Computed values

With DFT (PBEsol), we obtain for bcc vanadium a volume of 12.9 Å3/atom. Experimentally, it has a volume of 13.82 Å³/atom (diffraction). Calculations on Hf2ZrSnH8 (hafnium zirconium tin hydride) (space group R-3m, #166) (1:1 superlattice) with DFT-LDA yield a density of states within about 0.4 eV of the Fermi energy of 0.276 states/eV per atom.